{"compound": "Ti4Ge2SnPb", "space_group": "#10", "method": "HSE12", "calculated bandgap [eV]": 0.0}
{"compound": "TiIr", "system": "(010) film, about 8 Å thick ({110} on the underlying tetragonal axes), with Ni for the outermost Ir", "method": "DFT-HSE06", "calculated bandgap [eV]": 0.0}
{"compound": "YbAuIn", "space_group": "#189", "system": "(10-10) face, 13.5 Å film", "method": "DFT-HSE06", "calculated bandgap [eV]": 0.0}
{"compound": "Ca4AuAgN2", "space_group": "#38", "method": "r²SCAN+D3(BJ)-ATM", "remark": "doubtful: the gap is so narrow that the bands may be crossed or inverted", "calculated bandgap [eV]": 0.1}
{"compound": "TiNb", "space_group": "#123", "system": "(1 1 0) face, 7.2 Å film", "method": "HSE12", "calculated bandgap [eV]": 0.0}
{"compound": "ZnGaNS", "space_group": "#26", "method": "AK13", "calculated bandgap [eV]": 2.1}
{"compound": "KNa2P", "space_group": "#59", "system": "(0 1 0) face, 12.8 Å film", "method": "vdW-DF3-opt2", "calculated bandgap [eV]": 0.3}
{"compound": "La2ZnTiO6", "space_group": "P21/c", "system": "(010) surface, 11.2 Å film", "method": "r²SCAN+rVV10", "calculated bandgap [eV]": 3.4, "experiment": "bulk La2ZnTiO6 (P21/c): band gap = 3.9 eV (powder, diffuse reflectance)"}
{"compound": "CuI2Br", "space_group": "#11", "method": "GW (G0W0@r²SCAN)", "calculated bandgap [eV]": 1.2}
{"compound": "Pb4TeSO10", "space_group": "Cm", "method": "AM05", "calculated bandgap [eV]": 1.7}
{"compound": "Na3AgAl2B2S8", "space_group": "#5", "method": "DSH", "calculated bandgap [eV]": 4.5}
{"compound": "La2CuZnSi2", "space_group": "#187", "system": "(11-20) face, 8.3 Å film", "method": "DFT-r2SCAN", "calculated bandgap [eV]": 0.0}
{"compound": "CoTi2S4", "space_group": "#12", "system": "(1 0 0) face, 5.5 Å film", "method": "DFT-HSE06", "calculated bandgap [eV]": 0.0}
{"compound": "SrCa2Te3", "space_group": "#71", "system": "(0 0 1) face, 20.4 Å film", "method": "HSE12+SOC", "calculated bandgap [eV]": 2.2}
{"compound": "TaWSe4", "space_group": "#51", "method": "DFT-HSE06", "calculated bandgap [eV]": 0.0}
{"compound": "NbW6Mo5", "space_group": "#71", "system": "(0 0 1) face, 6.7 Å film", "method": "DFT-HSE06", "calculated bandgap [eV]": 0.0}
{"compound": "Rh3Sn4", "space_group": "#12", "method": "DFT-r2SCAN", "calculated bandgap [eV]": 0.0}
{"compound": "Ti2Co3Ir2Pt", "space_group": "#12", "method": "DFT-HSE06", "calculated bandgap [eV]": 0.0}
{"compound": "TiNb3S8", "space_group": "#164", "method": "HSE06+D3(BJ)", "calculated bandgap [eV]": 0.0}
{"compound": "ZnTiO3", "space_group": "Cmc21", "system": "(110) surface, 11.8 Å film", "method": "HISS", "calculated bandgap [eV]": 5.2, "experiment": "bulk ZnTiO3 (R-3): band gap = 3.06 eV"}
{"compound": "ScCuSSe", "space_group": "C2/m", "system": "(001) surface, 11.7 Å film", "method": "DFT-HSE06", "calculated bandgap [eV]": 2.0}
{"compound": "In6GaBi2", "space_group": "#12", "system": "(1 0 0) face, 9.2 Å film", "method": "HISS", "calculated bandgap [eV]": 0.0}
{"compound": "TiMoC", "space_group": "I41md", "method": "DFT-PBEsol", "calculated bandgap [eV]": 0.0}
{"compound": "SrCuSF", "space_group": "#129", "method": "DFT-HSE06", "calculated bandgap [eV]": 2.8, "experiment": "band gap = 3.1 eV"}
{"compound": "Sb4S3Se3", "space_group": "Pmc21", "method": "r²SCAN+D3(BJ)", "calculated bandgap [eV]": 1.1, "experiment": "Sb4S3Se3 (alloy, Pnma): band gap = 1.33 eV (nanostructure, optical absorption)"}
{"compound": "Be3Mn4Si3O12Se", "space_group": "#218", "method": "PBEsol+DMFT", "remark": "not the ground state", "calculated bandgap [eV]": 4.4}
{"compound": "LaAlWO6", "space_group": "P312", "system": "(11-20) surface, 7.6 Å film", "method": "DFT-HSE06", "calculated bandgap [eV]": 4.3}
{"compound": "Na2AgCl3", "space_group": "Fmmm", "method": "DFT-HSE06", "calculated bandgap [eV]": 3.4}
{"compound": "Mg5Rh4In", "space_group": "#123", "system": "(1 1 0) face, 4.4 Å film", "method": "DFT-HSE06", "calculated bandgap [eV]": 0.0}
{"compound": "Sr2Ni3", "space_group": "#164", "system": "(10-10) face, 7.0 Å film", "method": "DFT-r2SCAN", "calculated bandgap [eV]": 0.0}
{"compound": "silver tricyanomethanide", "space_group": "#46", "method": "HSE06+D3", "calculated bandgap [eV]": 4.9}
{"compound": "V5Ir", "space_group": "#65", "system": "(0 1 0) face, 18.7 Å film", "method": "DFT-HSE06", "calculated bandgap [eV]": 0.0}